Calculated properties

Calculations on WAl4 (I4/m) (-1.2% biaxial strain in the (100) plane) with PBE yield a c-axis lattice parameter of 3.542 Å.

With PBEsol, we obtain for tetragonal Hf2GeSiO8 (I-4, #82) (biaxially strained by -1.2% in the (110) plane) a c-axis lattice parameter of 10.28 Å, a volumetric mass density of 8.298 g/cm^3, a ⟨dNN⟩ of 1.780 Å, a smallest first-neighbour distance of germanium of 1.765 Å, a distance from Ge to its farthest first-shell neighbor of 1.769 Å and an out-of-plane strain ε⊥ for the (110) orientation of 1.050 %.

Calculations on MgCd2S3 (P63mc) (+1% biaxial strain in the (10-10) plane) with r2SCAN yield a c-axis lattice parameter of 20.24 Å, a volumetric mass density of 3.866 g/cm^3, a ⟨dNN⟩ of 2.503 Å, a smallest first-neighbour distance of sulfur of 2.459 Å, a distance from S to its farthest first-shell neighbor of 2.562 Å and an out-of-plane strain ε⊥ for the (10-10) orientation of -1.103 %.

With PBEsol, we obtain for tetragonal ordered Ge0.5Si2.5N4 (I-4, #82) (uniaxial strain ∥ [110]: -3%) a c-axis lattice parameter of 6.674 Å, a volumetric mass density of 3.957 g/cm^3, a ⟨dNN⟩ of 1.740 Å, a smallest first-neighbour distance of germanium of 1.824 Å, a distance from Ge to its farthest first-shell neighbor of 1.832 Å and an average lateral strain of 0.817 %.

With PBEsol, we obtain for tetragonal rubidium niobate (P4mm, #99) (remark: doubtful) a c-axis lattice parameter of 5.456 Å.

Calculations on LuGaAl2O6 (R3) (+1.2% biaxial strain in the (10-10) plane) with PBE yield a c-axis lattice parameter of 13.95 Å, a volumetric mass density of 6.324 g/cm^3, a ⟨dNN⟩ of 1.934 Å, a smallest first-neighbour distance of aluminum of 1.870 Å, a distance from Al to its farthest first-shell neighbor of 2.052 Å and an out-of-plane strain ε⊥ for the (10-10) orientation of -0.862 %.

With PBEsol, we obtain for tetragonal copper monoxide (P42/mmc, #131) (biaxially strained by +1.5% in the (100) plane) a c-axis lattice parameter of 5.202 Å, a volumetric mass density of 6.023 g/cm^3, a ⟨dNN⟩ of 1.944 Å, a smallest first-neighbour distance of oxygen of 1.939 Å, a distance from O to its farthest first-shell neighbor of 1.960 Å and an out-of-plane strain ε⊥ for the (100) orientation of -1.579 %. In the lab, unstrained CuO (tenorite, C2/c) shows a density of 6.4 g/cm³.

With PBE, we obtain for rhombohedral Zr3CN (R3c, #161) (biaxially strained by +1% in the (10-10) plane) a c-axis lattice parameter of 16.11 Å, a volumetric mass density of 6.561 g/cm^3, a ⟨dNN⟩ of 2.291 Å, a smallest first-neighbour distance of carbon of 2.307 Å, a distance from C to its farthest first-shell neighbor of 2.357 Å and an out-of-plane strain ε⊥ for the (10-10) orientation of -0.837 %.

With PBE, we obtain for hexagonal titanium orthosilicate (P-6m2, #187) (uniaxial strain ∥ [11-20]: +1%) a c-axis lattice parameter of 9.117 Å, a volumetric mass density of 1.849 g/cm^3, a ⟨dNN⟩ of 1.674 Å, a smallest first-neighbour distance of oxygen of 1.619 Å, a distance from O to its farthest first-shell neighbor of 1.815 Å and an average lateral strain of -0.390 %.

With PBEsol, we obtain for hexagonal GaInLa (P-6m2, #187) (biaxially strained by +0.75% in the (10-10) plane) a c-axis lattice parameter of 4.410 Å, a volumetric mass density of 6.890 g/cm^3, a ⟨dNN⟩ of 2.866 Å, a smallest first-neighbour distance of indium of 2.602 Å, a distance from In to its farthest first-shell neighbor of 2.612 Å and an out-of-plane strain ε⊥ for the (10-10) orientation of -0.408 %.

Calculations on IrBC (P63mc) with PBE (remark: doubtful) yield a c-axis lattice parameter of 12.22 Å.

Calculations on tetragonal Zr2BaPbO6 (P4/mmm, #123) (uniaxial strain ∥ [100]: +2%) with r2SCAN yield a c-axis lattice parameter of 8.330 Å, a volumetric mass density of 6.983 g/cm^3, a ⟨dNN⟩ of 2.261 Å, a smallest first-neighbour distance of zirconium of 2.061 Å, a distance from Zr to its farthest first-shell neighbor of 2.134 Å and an average lateral strain of -0.429 %.

With r2SCAN, we obtain for trigonal tungsten hemicarbide (P-31m, #162) (biaxially strained by -1.2% in the (10-10) plane) a c-axis lattice parameter of 4.692 Å, a volumetric mass density of 17.01 g/cm^3, a ⟨dNN⟩ of 2.091 Å, a smallest first-neighbour distance of carbon of 2.080 Å, a distance from C to its farthest first-shell neighbor of 2.118 Å and an out-of-plane strain ε⊥ for the (10-10) orientation of 1.089 %. When unstrained W2C (phase not stated) is measured, the density is 17.15 g/cm³ (given as specific gravity). When unstrained W2C (ε-Fe2N type, P-31m) is measured, a = 5.184, c = 4.721 Å (powder, quenched from 2370-2670 K, neutron diffraction).

Calculations on trigonal CrRe2 (P-3m1, #164) (biaxially strained by +2.4% in the (10-10) plane) with PBE yield a c-axis lattice parameter of 6.719 Å, a volumetric mass density of 16.25 g/cm^3, a ⟨dNN⟩ of 2.684 Å, a smallest first-neighbour distance of chromium of 2.684 Å, a distance from Cr to its farthest first-shell neighbor of 2.793 Å and an out-of-plane strain ε⊥ for the (10-10) orientation of -2.168 %.

Calculations on rhombohedral BiZn2Br (R3m, #160) with PBE+D3(BJ) (remark: doubtful) yield a c-axis lattice parameter of 20.46 Å.

With PBE, we obtain for tetragonal Ti2TaBa3O9 (P4/mmm, #123) (uniaxial strain ∥ [100]: -1.5%) a c-axis lattice parameter of 12.36 Å, a volumetric mass density of 6.844 g/cm^3, a ⟨dNN⟩ of 2.166 Å, a smallest first-neighbour distance of oxygen of 1.976 Å, a distance from O to its farthest first-shell neighbor of 2.198 Å and an average lateral strain of 0.415 %.

With PBE, we obtain for tetragonal SnTi2Sr3O9 (P4/mmm, #123) (uniaxial strain ∥ [100]: -2.4%) a c-axis lattice parameter of 12.04 Å, a volumetric mass density of 5.439 g/cm^3, a ⟨dNN⟩ of 2.128 Å, a smallest first-neighbour distance of oxygen of 1.952 Å, a distance from O to its farthest first-shell neighbor of 2.104 Å and an average lateral strain of 0.582 %.

Calculations on P-aurous bromide (uniaxial strain ∥ [100]: -2.25%) with PBE+D3(BJ) yield a c-axis lattice parameter of 12.49 Å, a volumetric mass density of 8.480 g/cm^3, a ⟨dNN⟩ of 2.495 Å, a smallest first-neighbour distance of bromine of 2.495 Å, a distance from Br to its farthest first-shell neighbor of 2.495 Å and an average lateral strain of 0.932 %. In experiments on unstrained AuBr (P42/ncm), a = 4.296, c = 12.146 Å (diffraction). In experiments on unstrained AuBr (phase not stated), the density is 7.9 g/cm³.

Calculations on Ru2ZrN3 (P-3m1) with PBE (remark: doubtful) yield a c-axis lattice parameter of 16.73 Å.

Calculations on β-tridymite silicon(IV) oxide (P63/mmc, #194) (uniaxial strain ∥ [11-20]: +2.4%) with r2SCAN yield a c-axis lattice parameter of 8.500 Å, a volumetric mass density of 1.953 g/cm^3, a ⟨dNN⟩ of 1.606 Å, a smallest first-neighbour distance of oxygen of 1.603 Å, a distance from O to its farthest first-shell neighbor of 1.611 Å and an average lateral strain of -0.803 %. Experimentally, unstrained SiO2 (high tridymite, P63/mmc) has a density of 2.2 g/cm³ (high-temperature form). Experimentally, unstrained SiO2 (α-tridymite (hexagonal), P63/mmc) has a = 5, c = 8.26 Å (high-temperature hexagonal form).

Calculations on rhombohedral scandium orthoaluminate (R32, #155) (biaxially strained by +0.75% in the (10-10) plane) with PBE yield a c-axis lattice parameter of 13.78 Å, a volumetric mass density of 3.844 g/cm^3, a ⟨dNN⟩ of 1.970 Å, a smallest first-neighbour distance of scandium of 2.026 Å, a distance from Sc to its farthest first-shell neighbor of 2.232 Å and an out-of-plane strain ε⊥ for the (10-10) orientation of -0.549 %. Measurements on unstrained ScAlO3 (perovskite, Pnma) find a density of 4.28 g/cm³.

With r2SCAN, we obtain for trigonal GeSi4C4Sn (P3m1, #156) (biaxially strained by +2% in the (10-10) plane) a c-axis lattice parameter of 14.15 Å, a volumetric mass density of 4.300 g/cm^3, a ⟨dNN⟩ of 1.956 Å, a smallest first-neighbour distance of carbon of 1.880 Å, a distance from C to its farthest first-shell neighbor of 2.112 Å and an out-of-plane strain ε⊥ for the (10-10) orientation of -1.116 %.

With PBEsol, we obtain for tetragonal NiNa5SO2 (P4/mmm, #123) (biaxially strained by -1% in the (100) plane) a c-axis lattice parameter of 7.913 Å, a volumetric mass density of 2.418 g/cm^3, a ⟨dNN⟩ of 2.174 Å, a smallest first-neighbour distance of sulfur of 2.985 Å, a distance from S to its farthest first-shell neighbor of 3.212 Å and an out-of-plane strain ε⊥ for the (100) orientation of 0.439 %. In the lab, unstrained NiNa5SO2 (P4/mmm) shows a = 4.582, c = 8.141 Å (diffraction).

With PBE, we obtain for Ti4HfCN4 (R3m) (-1% uniaxial strain along [11-20]) a c-axis lattice parameter of 37.45 Å, a volumetric mass density of 7.186 g/cm^3, a ⟨dNN⟩ of 2.143 Å, a smallest first-neighbour distance of hafnium of 2.228 Å, a distance from Hf to its farthest first-shell neighbor of 2.257 Å and an average lateral strain of 0.232 %.

With PBE, we obtain for tetragonal Al4Ba (I4/mmm, #139) (biaxially strained by -4.5% in the (100) plane) a c-axis lattice parameter of 10.82 Å, a volumetric mass density of 3.635 g/cm^3, a ⟨dNN⟩ of 2.777 Å, a smallest first-neighbour distance of barium of 3.438 Å, a distance from Ba to its farthest first-shell neighbor of 3.633 Å and an out-of-plane strain ε⊥ for the (100) orientation of 3.409 %. As measured, unstrained Al4Ba (Al4Ba type, I4/mmm) has c = 11.25 Å. As measured, unstrained Al4Ba (I4/mmm) has a density of 3.54 g/cm³ (X-ray density).

Calculations on tetragonal ordered Sn0.5Si0.5C (P-4m2, #115) (uniaxial strain ∥ [100]: -0.8%) with PBE yield a c-axis lattice parameter of 4.776 Å, a volumetric mass density of 5.408 g/cm^3, a ⟨dNN⟩ of 1.992 Å, a smallest first-neighbour distance of silicon of 1.935 Å, a distance from Si to its farthest first-shell neighbor of 1.943 Å and an average lateral strain of 0.150 %.

Calculations on TaP (I41md) (-1.5% uniaxial strain along [100]) with PBEsol yield a c-axis lattice parameter of 11.36 Å, a volumetric mass density of 11.41 g/cm^3, a ⟨dNN⟩ of 2.510 Å, a smallest first-neighbour distance of tantalum of 2.505 Å, a distance from Ta to its farthest first-shell neighbor of 2.516 Å and an average lateral strain of 0.515 %. In the lab, unstrained TaP (body-centred tetragonal, non-centrosymmetric, I41md) shows a = 3.32, c = 11.34 Å (single crystal, 300 K, x-ray diffraction). In the lab, unstrained TaP (tetragonal, I41md) shows a density of 11.15 g/cm³.

Calculations on trigonal ZnGe2SnO5 (P3m1, #156) with rVV10 (remark: doubtful) yield a c-axis lattice parameter of 14.90 Å.

With PBEsol, we obtain for double perovskite La2CrFeO6 (R-3) (+1.5% uniaxial strain along [1-100]) a c-axis lattice parameter of 13.25 Å, a volumetric mass density of 6.862 g/cm^3, a ⟨dNN⟩ of 2.032 Å, a smallest first-neighbour distance of chromium of 1.929 Å, a distance from Cr to its farthest first-shell neighbor of 1.943 Å and an average lateral strain of -0.468 %.

With PBEsol, we obtain for tetragonal palladium monoselenide (P42/m, #84) (uniaxial strain ∥ [100]: +1%) a c-axis lattice parameter of 6.901 Å, a volumetric mass density of 7.867 g/cm^3, a ⟨dNN⟩ of 2.435 Å, a smallest first-neighbour distance of palladium of 2.429 Å, a distance from Pd to its farthest first-shell neighbor of 2.460 Å and an average lateral strain of -0.387 %. In the lab, unstrained PdSe (B34, P42/m) shows a = 6.73, c = 6.91 Å. In the lab, unstrained PdSe (P42/m) shows a density of 7.8 g/cm³.

With PBE, we obtain for tetragonal Mo5Ti (P4/mmm, #123) (uniaxial strain ∥ [100]: +2%) a c-axis lattice parameter of 9.465 Å, a volumetric mass density of 9.152 g/cm^3, a ⟨dNN⟩ of 2.735 Å, a smallest first-neighbour distance of molybdenum of 2.722 Å, a distance from Mo to its farthest first-shell neighbor of 2.768 Å and an average lateral strain of -0.550 %.

Calculations on tetragonal Sn2Ni2CuAg3 (P-4m2, #115) (uniaxial strain ∥ [100]: +0.8%) with PBE yield a c-axis lattice parameter of 6.843 Å, a volumetric mass density of 9.448 g/cm^3, a ⟨dNN⟩ of 2.743 Å, a smallest first-neighbour distance of tin of 2.713 Å, a distance from Sn to its farthest first-shell neighbor of 3.252 Å and an average lateral strain of -0.331 %.